First-principles data

mTASK predicts that ZnHgS2 in P3m1 has an electron effective mass of 0.17 electron masses. DFT-r2SCAN gives TiLi2 intermetallic in P6/mmm, #191 a formation energy of 0.40 eV per atom. DFT-PBEsol gives MgSnCl6 in R-3 an electron effective mass of 0.64 electron masses. SevenNet-0 (machine-learned potential) predicts that ZnLaLuSiO6 in R3 has an elastic constant C44 of 54.59 GPa, a Poisson's ratio (Hill average) of 0.321, a longitudinal speed of sound in a polycrystal of 5.768 km/s, a transverse speed of sound in a polycrystal of 2.960 km/s and an elastic Debye temperature of 440.3 K. DFT-PBEsol predicts that Ta2NbWRu2 intermetallic in Cmmm, #65 has a lowest optical phonon at the zone centre (negative if imaginary) of 101.6 cm⁻¹. DFT-HSE06 predicts that Zr3Te2Se in R32, #155 has a volume of 22.4 Å³ per atom. r²SCAN+D3(BJ)-ATM+SOC gives Au3Cu intermetallic in Cmmm, #65 a volume of 16.0 Å³ per atom. When Au3Cu (Pm-3m) is measured, the volume is 17.07 Å³/atom (diffraction). DFT-r2SCAN predicts that InGaPAs in P3m1, #156 (-1.6% biaxial strain in the (10-10) plane) has an energy relative to the unstrained cell of 5.778 meV/atom and a mean in-plane stress, positive in tension of -2.424 GPa. DFT-HSE06 gives R-Nb2O5 in C2/m (-1% uniaxial strain along [001]) a computed band gap of 3.75 eV. In the lab, Nb2O5 (phase not stated) shows a band gap of 3.4 eV (n-type). r²SCAN+D3(BJ)-ATM predicts that yttrium scandium indium nitride (Y3Sc2InN6) in C2/m, #12 (remark: without LO-TO splitting) has a highest zone-center phonon of 604 cm⁻¹. DFT-PBEsol predicts that cadmium zinc sulfide (Cd4ZnS5) in I-4m2, #119 has a hole mass (harmonic mean over directions) of 0.294 m_e, a shear modulus (Hill average) of 19.88 GPa, a Young's modulus (Hill average) of 54.06 GPa, an elastic constant C11 of 96.51 GPa and an elastic constant C12 of 38.15 GPa. DFT-r2SCAN gives aluminum indium selenide (Al3InSe4) in Pm-3m, #221 a density of states within about 0.4 eV of the Fermi level of 0.413 states/eV per atom, a highest zone-centre vibration of the computed cell of 179.8 cm⁻¹ and an energy of mixing from InSe and AlSe in the Fm-3m structure of 42.57 meV/atom. PET-OMAD-S (machine-learned potential) predicts that Ag2In3Al3 intermetallic in R32, #155 has a formation energy of 0.13 eV per atom. PET-OMAD-S (machine-learned potential) gives ZrPd2Ga intermetallic in Fm-3m, #225 a formation energy of -0.75 eV per atom. SCAN predicts that Zr3C2 in C2/m (on the lattice of Ti3C2) has a density of states within about 0.2 eV of the Fermi level of 0.402 states/eV per atom. GFN1-xTB (tight binding) predicts that Mo2Pt2Se7Te in P3m1 has a volume of 19.1 Å³ per atom. DFT-PBEsol gives NaAgHgGeSSe3 in P1 (+1% biaxial strain in the (010) plane) (remark: without LO-TO splitting) a highest zone-center phonon of 354 cm⁻¹. DFT-r2SCAN predicts that zirconium nitride (Zr4N) in Cmmm, #65 has a density of 6.419 g/cm³, a mean distance to the nearest neighbour of 2.251 Å, a lattice constant a of 7.588 Å, a lattice constant b of 7.791 Å, a lattice constant c of 3.316 Å and a mean distance from the Zr site to its first shell of neighbours of 2.256 Å. DFT-PBEsol predicts that Hg2Cd4SeTe5 in P3m1, #156 has a lowest optical phonon at the zone centre (negative if imaginary) of 15.95 cm⁻¹. rVV10 predicts that SnPtS2Se2 in P-6m2, #187 has a density of states within about 0.2 eV of the Fermi level of 0.472 states/eV per atom. DFT (LDA) gives KCuCl2 in R-3m a static dielectric constant of 3.4. DFT-PBEsol predicts that PbSi5C6 in Pmm2, #25 (remark: doubtful) has a mean electronic relative permittivity of 8.337, a mean lattice thermal conductivity at 300 K of 115.1 W/(m K), a mean lattice thermal conductivity at 300 K with a single isotope of each element of 124.1 W/(m K) and a long-wavelength refractive index (mean over directions) of 2.887. DFT-r2SCAN predicts that TaAu3 intermetallic in P4/mmm, #123 has a volume of 17.5 Å³ per atom. rVV10 predicts that Ga2Se2S in Cm, #8 (-3% biaxial strain in the (100) plane) has an energy relative to the unstrained cell of 14.58 meV/atom and a mean in-plane stress, positive in tension of -3.321 GPa.